Calculated properties

Calculations on Hf2ZrTiS8 in No. 10 (+4.5% uniaxial strain parallel to [010]) with PBE+D3(BJ) yield a lattice constant a of 8.234 Å, a lattice constant b of 3.722 Å, a lattice constant c of 8.417 Å, a density of 4.858 g/cm³, a mean distance to the nearest neighbour of 2.496 Å and a shortest distance from Zr to its first shell of neighbours of 2.551 Å.
With WC, we obtain for Cu3Au-type TiPt3 (+1% biaxial strain parallel to (110)) (remark: doubtful: the k-mesh, or the interpolation on it, may be too coarse) a density of states within about 0.2 eV of the Fermi level of 0.365 states/eV per atom.
With PBE, we obtain for trigonal Se in P3121 (remark: doubtful: it relaxed to a cell whose proportions differ from the given one's by over 8%) a bulk modulus of 25 GPa. Experimentally, it has a bulk modulus of 9.1 GPa (hexagonal, 298 K).
With HSE06@PBE, we obtain for HfZrGe2O8 in No. 82 (+3% (001) biaxial strain, out-of-plane dimension fixed) a calculated smallest direct gap of 5.404 eV.
With GLLB-SC, we obtain for TiSiC2 in No. 186 (-4.5% uniaxial deformation along [1-100], cell otherwise fixed) an electron effective mass of 0.49 m_e.
With PET-OMAD-S (machine-learned potential), we obtain for SiGe in Imm2 a lowest optical phonon at the zone centre (negative if imaginary) of 94.89 cm⁻¹.
Calculations on In2GaAlSe6 in No. 187 with PBE+D3(BJ)-ATM yield a lowest optical phonon at the zone centre (negative if imaginary) of -118.3 cm⁻¹.
With rSCAN, we obtain for YHg in No. 221 (+2% (001) biaxial strain, out-of-plane dimension fixed) a calculated band gap of 0.0 eV.
Calculations on RuNi3Si4 in No. 6 with r2SCAN yield a density of states within about 0.2 eV of the Fermi level of 0.198 states/eV per atom.
Calculations on ZnCdIn4Se8 in No. 5 (+1% uniaxial deformation along [001], cell otherwise fixed) with HSE06@PBE yield a calculated band gap of 1.7 eV.
With MEAM (force field), we obtain for hcp elemental magnesium (-1.2% biaxial strain parallel to (11-20)) a volume of 23 Å³/atom. Experimentally, unstrained Mg (P63/mmc) has a volume of 23.79 Å³/atom (diffraction).
Calculations on WMo2 in P-3m1 with EAM (force field) (remark: without LO-TO splitting) yield a highest zone-center phonon of 254 cm-1.
With vdW-DF, we obtain for Mo3ReS8 in No. 44 (-1.5% biaxial strain parallel to (010)) a volume of 19 Å³/atom.
With r2SCAN, we obtain for PtS in P42/mmc (-0.75% biaxial strain in the (001) plane) an energy relative to the unstrained cell of 1.138 meV/atom and a mean in-plane stress, positive in tension of -1.307 GPa.
Calculations on Ca4P2O in I4/mmm (+0.75% biaxial strain in the (110) plane) with LDA yield a calculated band gap of 1.1 eV.
With r2SCAN, we obtain for ordered Ge0.5Si0.5O2 in No. 9 a calculated smallest direct gap of 5.353 eV.
Calculations on Cs2NaAlCl6 in No. 225 (-2% biaxial strain parallel to (001)) with PBEsol (remark: doubtful) yield a hole mass (harmonic mean over directions) of 1.490 m_e.
Calculations on Pt3Ni5Ge3Si5 in Pm (+1.5% biaxial strain in the (001) plane) with PBEsol yield a volume of 14 Å³/atom.
With PBE+D2, we obtain for AgCuAl2 in R3m a density of states within about 0.2 eV of the Fermi level of 0.284 states/eV per atom and a mean Fermi velocity of 9.171 10⁵ m/s.
With PBE, we obtain for CsAu3SbCl in No. 156 a density of 6.810 g/cm³, a mean distance to the nearest neighbour of 2.779 Å, a lattice constant a of 6.297 Å, a lattice constant c of 6.256 Å and a mean distance from the Sb site to its 3 nearest neighbours of 2.576 Å.
Calculations on TiRu in No. 221 (in the ZrRu lattice) with r2SCAN yield an elastic constant C44 of 49.15 GPa, a Poisson's ratio (Hill average) of 0.204, a longitudinal speed of sound in a polycrystal of 5.108 km/s, a transverse speed of sound in a polycrystal of 3.116 km/s and an elastic Debye temperature of 395.8 K.
With PET-OMAD-S (machine-learned potential), we obtain for Ag3Sb in Pmm2 (-0.5% biaxial strain in the (001) plane) a volume of 19 Å³/atom. In experiments on unstrained Ag3Sb (Pmm2), the volume is 18.69 Å³/atom (diffraction).
With PBE, we obtain for Hf3WCN3 in No. 99 (remark: doubtful) a density of states within about 0.2 eV of the Fermi level of 0.408 states/eV per atom.
Calculations on ordered Sc0.75Al0.25N in No. 65 (-1% uniaxial strain parallel to [001]) with HSE06 yield a calculated smallest direct gap of 1.271 eV.